With r2SCAN meta-GGA, we obtain for Hf<sub>2</sub>ZrVN<sub>4</sub> (P3m1) (on the lattice of Hf2ZrTaN4) a DOS near E<sub>F</sub> (about ±0.2 eV) of 0.486 states/eV per atom.

With HSEsol, we obtain for InSn<sub>2</sub> (I4/mmm) a DOS near E<sub>F</sub> (about ±0.2 eV) of 0.520 states/eV per atom and a Fermi-surface average of v<sub>F</sub> of 11.14 10⁵ m/s.

With HSE06 hybrid DFT, we obtain for FePt<sub>2</sub>Ni (P4/mmm) a DOS near E<sub>F</sub> (about ±0.2 eV) of 0.258 states/eV per atom, a spin polarisation of the electronic states near the Fermi level of -28.19 % and a maximum site-projected spin moment of 3.753 Bohr magnetons.

With DFT-LDA, we obtain for HgSnSe (Cmme) a DOS near E<sub>F</sub> (about ±0.2 eV) of 0.136 states/eV per atom.

With r2SCAN+rVV10, we obtain for La2PSb (P4/mmm) (on the lattice of La2AsSb) a DOS near E<sub>F</sub> (about ±0.2 eV) of 0.054 states/eV per atom.

With HSE06 hybrid DFT, we obtain for La2InSi (P4/mmm) (on the lattice of La2InGa) a DOS near E<sub>F</sub> (about ±0.2 eV) of 0.638 states/eV per atom.

With DFT (PBEsol), we obtain for Ta<sub>3</sub>W<sub>2</sub>N<sub>5</sub> (P-6m2) a DOS near E<sub>F</sub> (about ±0.2 eV) of 0.362 states/eV per atom, a G<sub>H</sub> of 200.0 GPa, a Hill Young's modulus E<sub>H</sub> of 510.1 GPa, a C<sub>11</sub> of 661.8 GPa, a C<sub>12</sub> of 196.4 GPa and a C<sub>13</sub> of 235.9 GPa.

Calculations on fluorite-type PtSn<sub>2</sub> (+1% biaxial strain in the (111) plane) with r2SCAN+SOC yield a DOS near E<sub>F</sub> (about ±0.2 eV) of 0.323 states/eV per atom, a Fermi-surface average of v<sub>F</sub> of 8.466 10⁵ m/s, a ΔE vs. the undeformed cell of 1.787 meV atom⁻¹ and a mean in-plane stress σ<sub>∥</sub> (positive = tensile) of 1.284 GPa.

With HISS, we obtain for MnCu<sub>2</sub>Al (Fm-3m) (on the lattice of MnNi2Al) a DOS near E<sub>F</sub> (about ±0.2 eV) of 0.249 states/eV per atom, a spin polarisation of the electronic states near the Fermi level of -20.27 % and a maximum site-projected spin moment of 4.253 Bohr magnetons. Measurements on unstrained MnCu2Al (Fm-3m) find an ordered moment of 3.7 μB (for Mn, 77 K, neutron diffraction).

Calculations on SrPt<sub>3</sub>Ga<sub>2</sub> (P6/mmm) with DFT (PBEsol) yield a DOS near E<sub>F</sub> (about ±0.2 eV) of 0.260 states/eV per atom, a G<sub>H</sub> of 69.19 GPa, a Hill Young's modulus E<sub>H</sub> of 178.9 GPa, a C<sub>11</sub> of 229.4 GPa, a C<sub>12</sub> of 75.40 GPa and a C<sub>13</sub> of 104.9 GPa.

Calculations on InSbNAs (R3m) with vdW-DF-C09 yield a DOS near E<sub>F</sub> (about ±0.2 eV) of 0.389 states/eV per atom.

Calculations on Pb<sub>2</sub>Ge<sub>3</sub> (C2/m) with SOGGA yield a DOS near E<sub>F</sub> (about ±0.2 eV) of 0.172 states/eV per atom.

With HSE06 hybrid DFT, we obtain for NiCuAl (Cmcm) (-1.2% biaxial strain in the (010) plane) a DOS near E<sub>F</sub> (about ±0.2 eV) of 0.214 states/eV per atom, a ΔE vs. the undeformed cell of 3.147 meV atom⁻¹ and a mean in-plane stress σ<sub>∥</sub> (positive = tensile) of -3.692 GPa.

Calculations on CuGaW<sub>2</sub>O<sub>6</sub> (R3) (+0.8% biaxial strain in the (0001) plane) with r2SCAN meta-GGA yield a DOS near E<sub>F</sub> (about ±0.2 eV) of 0.535 states/eV per atom, a ΔE vs. the undeformed cell of 1.318 meV atom⁻¹ and a mean in-plane stress σ<sub>∥</sub> (positive = tensile) of 2.426 GPa.

Calculations on TiV<sub>2</sub>Si<sub>2</sub> (P4/mbm) with r2SCAN meta-GGA yield a DOS near E<sub>F</sub> (about ±0.2 eV) of 0.330 states/eV per atom.

Calculations on Heusler TiNi<sub>2</sub>In with r2SCAN meta-GGA yield a DOS near E<sub>F</sub> (about ±0.2 eV) of 0.829 states/eV per atom and a Fermi-surface average of v<sub>F</sub> of 3.111 10⁵ m/s.

With HISS, we obtain for MnGa (P2<sub>1</sub>3) (on the lattice of MnSi) a DOS near E<sub>F</sub> (about ±0.2 eV) of 0.479 states/eV per atom, a spin polarisation of the electronic states near the Fermi level of -54.45 % and a maximum site-projected spin moment of 3.796 Bohr magnetons.

Calculations on TiNiGe (P-62m) (on the lattice of TiPdGe) with r2SCAN meta-GGA yield a DOS near E<sub>F</sub> (about ±0.2 eV) of 0.619 states/eV per atom.

Calculations on ordered Ba<sub>0.5</sub>Sr<sub>0.5</sub>Ni<sub>2</sub> (Immm) with DFT (PBEsol) (remark: doubtful: the average over energy may be far from the value at the Fermi level itself, and can even change the other way) yield a DOS near E<sub>F</sub> (about ±0.2 eV) of 1.312 states/eV per atom.

Calculations on BaNiLiGa (R3m) with HSE06 hybrid DFT yield a DOS near E<sub>F</sub> (about ±0.2 eV) of 0.615 states/eV per atom and a Fermi-surface average of v<sub>F</sub> of 4.003 10⁵ m/s.

Calculations on K6Hg3O (C2/m) with LDA (VWN) yield a DOS near E<sub>F</sub> (about ±0.2 eV) of 0.528 states/eV per atom.

Calculations on rocksalt columbium carbide (Fm-3m) (+1.5% uniaxial strain along [111]) with DFT-LDA yield a DOS near E<sub>F</sub> (about ±0.2 eV) of 0.367 states/eV per atom, a Fermi-surface average of v<sub>F</sub> of 7.974 10⁵ m/s, a ΔE vs. the undeformed cell of 3.353 meV atom⁻¹ and a uniaxial tensile stress (negative in compression) of 6.677 GPa.

Calculations on CoPdGe4 (R-3m) (-2% biaxial strain in the (0001) plane) with HSE06 hybrid DFT yield a DOS near E<sub>F</sub> (about ±0.2 eV) of 0.232 states/eV per atom and a mean in-plane stress σ<sub>∥</sub> (positive = tensile) of -4.270 GPa.

Calculations on Ir<sub>2</sub>CoNi (C2/m) (+1.5% uniaxial strain along [100], other dimensions held) with r2SCAN meta-GGA yield a DOS near E<sub>F</sub> (about ±0.2 eV) of 0.980 states/eV per atom, a Fermi-surface average of v<sub>F</sub> of 3.929 10⁵ m/s, a spin polarisation of the electronic states near the Fermi level of -23.50 %, a maximum site-projected spin moment of 2.125 Bohr magnetons, a ΔE vs. the undeformed cell of 4.112 meV atom⁻¹ and a uniaxial tensile stress (negative in compression) of 6.758 GPa.